Relaxed structures from a DFT study of interstitial Mn in GeTe (R3m)

They can include metastable forms and reference structures, such as a clean host or a free molecule. Learned potentials proposed many of the starting structures, and made any amorphous part.

A periodic cell (Ge25MnTe25, charge -5, net moment 4 μB), relaxed in DD-RSH-CAM with forces of up to 0.17 eV/Å left:
51
Lattice="0 0 -10.8076 10.4285 6.0209 -3.6025 0 -12.0418 -3.6025" pbc="T T T"
Te 10.422 -3.609 -16.417
Ge 8.343 -4.815 -14.586
Te 2.054 -6.038 -12.846
Te 6.268 -6.033 -12.819
Te 4.184 -2.392 -12.834
Te 8.361 -2.373 -12.794
Te 6.242 1.193 -12.812
Te 10.426 1.204 -12.797
Te 8.317 4.796 -12.579
Ge 0.013 -7.211 -10.987
Ge 4.147 -7.22 -11.009
Ge 2.078 -3.607 -11.033
Ge 6.268 -3.61 -11.014
Ge 4.174 -0.02 -10.985
Ge 8.314 -0.043 -11.035
Ge 6.261 3.609 -10.988
Te 2.104 -8.41 -9.257
Te 8.404 -4.608 -9.287
Te 4.237 -4.842 -9.187
Te 2.09 -1.219 -9.212
Te 6.232 -1.231 -9.243
Te 4.121 2.374 -9.171
Te 8.342 2.416 -9.217
Te 10.409 6.005 -9.183
Ge 8.319 4.798 -7.632
Ge 0.036 -9.604 -7.409
Ge 2.095 -6.056 -7.391
Ge 0.006 -2.417 -7.383
Ge 4.194 -2.411 -7.383
Ge 8.349 -2.425 -7.429
Ge 2.11 1.213 -7.436
Ge 6.253 1.172 -7.408
Ge 6.057 -5.921 -7.289
Te 4.202 -0.001 -5.655
Te 6.032 3.478 -5.7
Te 0.025 -7.23 -5.628
Te 4.158 -7.24 -5.608
Te 2.131 -3.622 -5.589
Te 6.259 -3.622 -5.592
Te 8.359 0.063 -5.584
Mn 8.296 4.784 -4.733
Ge 2.073 -8.425 -3.78
Ge 0.013 -4.817 -3.808
Ge 4.123 -4.827 -3.831
Ge 2.135 -1.195 -3.806
Ge 6.236 -1.187 -3.789
Ge 4.098 2.362 -3.833
Ge 8.335 2.18 -3.685
Te 0.216 -2.467 -2.082
Te 2.08 1.196 -1.991
Ge 0.206 0.113 -0.099

A periodic cell (Ge25MnTe25, net moment 3 μB), relaxed in DD-RSH-CAM:
51
Lattice="0 0 -10.8076 10.4285 6.0209 -3.6025 0 -12.0418 -3.6025" pbc="T T T"
Ge 8.312 -4.851 -14.508
Ge 10.391 -1.24 -14.455
Ge 8.307 2.127 -14.454
Te 2.072 -6.013 -12.959
Te 0.021 -9.61 -12.892
Te 6.259 -6.038 -12.939
Te 4.176 -2.392 -12.944
Te 8.366 -2.387 -12.903
Te 6.239 1.185 -12.915
Te 8.364 4.829 -12.698
Ge 4.092 -7.223 -10.953
Ge 6.242 3.598 -10.996
Ge 6.189 -3.662 -10.935
Ge 2.014 -3.611 -10.924
Ge 8.286 -0.078 -10.904
Ge 4.13 -0.023 -10.871
Ge 10.388 3.599 -10.902
Te 8.363 -4.666 -9.381
Te 6.26 -1.227 -9.36
Te 2.089 -8.419 -9.332
Te 0.029 -4.797 -9.311
Te 4.199 -4.837 -9.319
Te 2.12 -1.201 -9.288
Te 4.149 2.393 -9.291
Te 8.334 2.413 -9.335
Ge 8.369 4.827 -7.651
Ge 2.138 1.228 -7.379
Ge 0.031 -9.646 -7.343
Ge 2.037 -6.067 -7.268
Ge 8.309 -2.479 -7.319
Ge 4.122 -2.431 -7.251
Ge 6.225 1.128 -7.35
Ge 10.355 1.162 -7.332
Ge 6.001 -5.915 -7.246
Te 6.058 3.492 -5.783
Te 0.019 -7.233 -5.739
Te 4.149 -7.237 -5.71
Te 2.116 -3.61 -5.699
Te 6.288 -3.601 -5.704
Te 0.016 0.008 -5.684
Te 4.186 -0.008 -5.731
Te 8.344 0.03 -5.714
Mn 8.256 4.763 -4.705
Ge 4.168 2.403 -3.774
Ge 2.049 -8.46 -3.668
Ge 4.08 -4.833 -3.697
Ge 2.093 -1.179 -3.745
Ge 6.202 -1.231 -3.664
Te 0.143 -2.471 -2.181
Te 2.064 1.188 -2.071
Ge 0.195 0.108 -0.078

A periodic cell (Ge25MnTe25, net moment 5 μB), relaxed in DD-RSH-CAM:
51
Lattice="0 0 -10.8076 10.4285 6.0209 -3.6025 0 -12.0418 -3.6025" pbc="T T T"
Te 10.427 -3.629 -16.498
Ge 8.332 -4.87 -14.537
Ge 10.401 -1.243 -14.465
Ge 8.289 2.159 -14.452
Te 2.091 -6.02 -12.958
Te 6.258 -6.028 -12.924
Te 4.179 -2.396 -12.942
Te 8.372 -2.396 -12.907
Te 6.218 1.19 -12.893
Te 8.277 4.776 -12.673
Ge 4.142 -7.236 -10.969
Ge 6.242 3.6 -10.958
Ge 2.015 -3.603 -10.924
Ge 6.187 -3.64 -10.931
Ge 8.298 -0.081 -10.917
Ge 4.116 0.002 -10.882
Ge 10.381 3.625 -10.934
Te 8.378 -4.673 -9.394
Te 6.264 -1.203 -9.356
Te 2.102 -8.425 -9.329
Te 0.018 -4.81 -9.325
Te 4.199 -4.827 -9.317
Te 2.075 -1.202 -9.295
Te 8.339 2.408 -9.323
Te 10.386 5.993 -9.264
Te 4.114 2.372 -9.24
Ge 8.333 4.805 -7.638
Ge 0.083 -9.646 -7.37
Ge 2.116 1.216 -7.366
Ge 6.236 1.179 -7.366
Ge 2.052 -6.052 -7.254
Ge 8.321 -2.483 -7.322
Ge 4.127 -2.418 -7.26
Ge 10.373 1.152 -7.329
Ge 6.018 -5.95 -7.245
Te 4.141 -7.257 -5.687
Te 0.017 -7.23 -5.737
Te 2.115 -3.598 -5.703
Te 6.274 -3.606 -5.723
Te 4.186 0.008 -5.727
Te 8.35 0.024 -5.716
Te 6.064 3.498 -5.72
Mn 8.305 4.79 -4.689
Ge 2.12 -1.133 -3.769
Ge 4.151 2.393 -3.802
Ge 2.062 -8.485 -3.677
Ge 4.083 -4.823 -3.71
Ge 6.218 -1.225 -3.651
Te 0.145 -2.455 -2.19
Te 2.067 1.19 -2.054
Ge 0.203 0.113 -0.147

A periodic cell (Ge25MnTe25, charge -1, net moment 4 μB), relaxed in DD-RSH-CAM:
51
Lattice="0 0 -10.8076 10.4285 6.0209 -3.6025 0 -12.0418 -3.6025" pbc="T T T"
Ge 8.328 -4.845 -14.455
Ge 6.267 -1.216 -14.329
Te 0.035 -9.64 -12.887
Te 6.278 -6.02 -12.867
Te 2.074 -6.037 -12.796
Te 4.181 -2.419 -12.827
Te 8.362 -2.42 -12.809
Te 6.272 1.202 -12.81
Te 8.384 4.833 -12.833
Ge 8.415 0.023 -10.958
Ge 4.131 -7.274 -10.905
Ge 0.025 -7.213 -10.896
Ge 2.092 -3.629 -10.922
Ge 6.266 -3.633 -10.944
Ge 4.171 -0.011 -10.94
Ge 6.283 3.608 -10.886
Te 6.308 -1.193 -9.446
Te 0.041 -4.809 -9.255
Te 8.391 -4.797 -9.266
Te 4.225 2.417 -9.265
Te 2.136 -8.428 -9.231
Te 4.184 -4.822 -9.237
Te 2.102 -1.217 -9.238
Te 8.374 2.415 -9.247
Ge 8.626 -2.494 -7.479
Ge 6.339 1.466 -7.479
Ge 3.882 -2.596 -7.4
Ge 0.025 -9.637 -7.284
Ge 2.126 -6.014 -7.346
Ge 0.041 -2.406 -7.344
Ge 8.365 4.778 -7.26
Ge 6.248 -6.029 -7.223
Ge 2.088 1.172 -7.224
Mn 6.247 -1.227 -6.608
Te 4.188 -7.201 -5.652
Te 0.044 -0.023 -5.652
Te 6.283 3.621 -5.682
Te 0.035 -7.228 -5.646
Te 2.048 -3.651 -5.606
Te 10.424 3.585 -5.592
Te 6.225 -3.777 -5.497
Te 4.027 0.03 -5.497
Te 8.491 0.068 -5.533
Ge 2.078 -8.417 -3.66
Ge 0.031 -4.819 -3.654
Ge 4.179 -4.821 -3.7
Ge 2.102 -1.222 -3.699
Ge 8.38 2.397 -3.688
Ge 10.382 5.984 -3.701
Ge 4.155 2.381 -3.647
Te 2.111 1.197 -2.058

A periodic cell (Ge25MnTe25, charge -3, net moment 2 μB), relaxed in DD-RSH-CAM with forces of up to 0.13 eV/Å left:
51
Lattice="0 0 -10.8076 10.4285 6.0209 -3.6025 0 -12.0418 -3.6025" pbc="T T T"
Ge 8.348 -4.83 -14.581
Ge 10.419 -1.212 -14.51
Ge 8.312 2.146 -14.467
Te 2.069 -6.016 -12.891
Te 6.284 -6.034 -12.852
Te 4.196 -2.395 -12.857
Te 0.013 -9.611 -12.813
Te 8.38 -2.369 -12.805
Te 6.233 1.183 -12.834
Te 8.384 4.836 -12.614
Ge 4.149 -7.207 -11.017
Ge 2.05 -3.619 -11
Ge 6.243 -3.649 -10.96
Ge 8.305 -0.077 -10.995
Ge 6.265 3.61 -11.025
Ge 10.423 3.616 -10.982
Ge 4.135 -0.028 -10.947
Te 2.112 -8.406 -9.266
Te 8.4 -4.628 -9.275
Te 6.259 -1.227 -9.288
Te 8.349 2.432 -9.251
Te 0.019 -4.799 -9.227
Te 4.235 -4.839 -9.207
Te 2.115 -1.213 -9.211
Te 4.143 2.387 -9.21
Ge 8.331 4.804 -7.682
Ge 2.126 1.223 -7.453
Ge 0.054 -9.618 -7.389
Ge 2.063 -6.068 -7.354
Ge 8.323 -2.443 -7.397
Ge 6.266 1.168 -7.416
Ge 10.394 1.203 -7.357
Ge 6.016 -5.925 -7.263
Ge 4.166 -2.42 -7.304
Te 6.04 3.483 -5.755
Te 0.028 -7.218 -5.652
Te 4.21 0.004 -5.663
Te 4.146 -7.245 -5.628
Te 2.141 -3.607 -5.601
Te 6.287 -3.613 -5.625
Te 0 -0.006 -5.603
Te 8.36 0.06 -5.603
Mn 8.26 4.763 -4.723
Ge 4.088 -4.817 -3.791
Ge 2.133 -1.173 -3.788
Ge 6.21 -1.21 -3.753
Ge 4.132 2.38 -3.839
Ge 2.045 -8.455 -3.741
Te 0.198 -2.459 -2.071
Te 2.098 1.206 -2.008
Ge 0.25 0.138 -0.108

A periodic cell (Ge25MnTe25, charge -3, net moment 4 μB), relaxed in DD-RSH-CAM:
51
Lattice="0 0 -10.8076 10.4285 6.0209 -3.6025 0 -12.0418 -3.6025" pbc="T T T"
Te 8.343 -7.21 -16.206
Ge 8.32 -4.804 -14.6
Te 6.243 -6.026 -12.874
Te 0.001 -9.629 -12.826
Te 2.072 -6.016 -12.807
Te 10.424 -6.021 -12.816
Te 4.183 -2.392 -12.827
Te 8.371 -2.38 -12.79
Te 6.262 1.165 -12.823
Ge 8.32 -7.221 -11.273
Ge 4.147 -7.213 -11.022
Ge 2.027 -3.598 -11.029
Ge 6.243 -3.604 -11.017
Ge 8.32 -0.06 -11.017
Ge 4.149 -0.021 -10.966
Ge 6.275 3.586 -10.993
Ge 0.03 -7.222 -10.944
Te 8.396 -4.643 -9.291
Te 6.247 -1.245 -9.257
Te 2.116 -8.407 -9.234
Te 0.004 -4.821 -9.199
Te 4.195 -4.814 -9.239
Te 2.114 -1.201 -9.201
Te 4.15 2.396 -9.199
Te 8.373 2.403 -9.222
Mn 8.279 -7.243 -8.235
Ge 0.053 -9.596 -7.406
Ge 2.085 -6.077 -7.369
Ge 8.293 -2.453 -7.426
Ge 0.024 -2.405 -7.351
Ge 4.176 -2.414 -7.384
Ge 2.131 1.212 -7.437
Ge 6.287 1.154 -7.39
Ge 5.998 -5.872 -7.279
Te 6.09 3.481 -5.718
Te 0.019 -7.228 -5.639
Te 4.16 -7.226 -5.594
Te 2.108 -3.607 -5.608
Te 6.244 -3.614 -5.588
Te 4.21 -0.009 -5.643
Te 8.379 0.012 -5.601
Ge 0.018 -4.862 -3.809
Ge 4.089 -4.798 -3.802
Ge 2.125 -1.192 -3.819
Ge 6.24 -1.204 -3.756
Ge 4.156 2.391 -3.821
Ge 2.056 -8.432 -3.743
Ge 8.334 2.103 -3.7
Te 0.146 -2.456 -2.124
Te 2.099 1.213 -2.008
Ge 0.225 0.116 -0.131

A periodic cell (Ge25MnTe25, net moment 5 μB), relaxed in DD-RSH-CAM:
51
Lattice="0 0 -10.8076 10.4285 6.0209 -3.6025 0 -12.0418 -3.6025" pbc="T T T"
Te 10.413 -3.64 -16.506
Ge 8.33 -4.85 -14.526
Ge 10.406 -1.246 -14.476
Ge 8.292 2.167 -14.403
Te 2.084 -6.032 -12.955
Te 4.176 -2.401 -12.953
Te 6.248 -6.031 -12.918
Te 8.365 -2.404 -12.923
Te 6.21 1.181 -12.895
Te 8.257 4.764 -12.655
Ge 4.152 -7.226 -10.978
Ge 2.023 -3.608 -10.907
Ge 6.189 -3.634 -10.934
Ge 4.116 -0.011 -10.872
Ge 8.298 -0.05 -10.887
Ge 6.237 3.598 -10.948
Ge 10.398 3.613 -10.923
Te 8.375 -4.688 -9.432
Te 6.247 -1.203 -9.352
Te 2.095 -8.431 -9.343
Te 0.012 -4.825 -9.316
Te 4.191 -4.827 -9.336
Te 2.059 -1.208 -9.3
Te 4.107 2.366 -9.251
Te 8.332 2.4 -9.317
Te 10.395 6 -9.279
Ge 8.389 4.838 -7.6
Ge 0.092 -9.634 -7.383
Ge 2.12 1.219 -7.352
Ge 6.252 1.182 -7.376
Ge 2.053 -6.048 -7.254
Ge 8.317 -2.469 -7.305
Ge 4.128 -2.412 -7.27
Ge 10.378 1.149 -7.334
Ge 6.026 -5.952 -7.198
Te 4.13 -7.259 -5.69
Te 0.013 -7.231 -5.747
Te 2.105 -3.603 -5.718
Te 6.259 -3.604 -5.714
Te 4.18 0.006 -5.74
Te 8.345 0.02 -5.734
Te 6.074 3.501 -5.747
Mn 8.305 4.789 -4.66
Ge 2.134 -1.129 -3.781
Ge 4.161 2.399 -3.811
Ge 2.054 -8.478 -3.666
Ge 4.112 -4.84 -3.682
Ge 6.223 -1.226 -3.651
Te 0.13 -2.452 -2.228
Te 2.067 1.192 -2.07
Ge 0.21 0.115 -0.163

A periodic cell (Ge25MnTe25, charge -4, net moment 3 μB), relaxed in DD-RSH-CAM with forces of up to 0.13 eV/Å left:
51
Lattice="0 0 -10.8076 10.4285 6.0209 -3.6025 0 -12.0418 -3.6025" pbc="T T T"
Ge 8.343 -4.797 -14.584
Te 0.002 -9.613 -12.801
Te 2.04 -6.023 -12.844
Te 6.261 -6.025 -12.833
Te 4.173 -2.402 -12.828
Te 8.361 -2.382 -12.779
Te 6.248 1.182 -12.819
Te 10.424 1.2 -12.793
Te 8.385 4.842 -12.585
Ge 0.03 -7.222 -10.974
Ge 4.135 -7.199 -11.013
Ge 2.064 -3.609 -11.045
Ge 6.262 -3.614 -11.013
Ge 8.333 -0.059 -11.023
Ge 4.166 -0.025 -10.97
Ge 6.278 3.617 -11.013
Te 8.387 -4.65 -9.28
Te 2.097 -8.403 -9.245
Te 4.212 -4.84 -9.191
Te 2.108 -1.218 -9.206
Te 6.237 -1.249 -9.238
Te 4.144 2.388 -9.199
Te 8.343 2.409 -9.235
Mn 8.228 -7.286 -8.273
Ge 8.33 4.798 -7.654
Ge 2.124 1.215 -7.452
Ge 0.038 -9.612 -7.403
Ge 2.095 -6.062 -7.387
Ge 0.025 -2.429 -7.386
Ge 4.194 -2.399 -7.371
Ge 8.339 -2.438 -7.442
Ge 6.27 1.149 -7.411
Ge 6.018 -5.883 -7.283
Te 6.031 3.478 -5.758
Te 0.011 -7.232 -5.622
Te 4.147 -7.227 -5.616
Te 2.121 -3.617 -5.577
Te 6.252 -3.617 -5.586
Te -0.001 -0.003 -5.592
Te 4.203 -0.011 -5.643
Te 8.348 0.038 -5.588
Ge 2.061 -8.436 -3.764
Ge 0.01 -4.818 -3.806
Ge 4.122 -4.806 -3.821
Ge 2.127 -1.195 -3.803
Ge 6.236 -1.186 -3.778
Ge 4.143 2.384 -3.84
Ge 8.346 2.129 -3.692
Te 0.167 -2.457 -2.075
Te 2.099 1.205 -1.996
Ge 0.23 0.133 -0.112
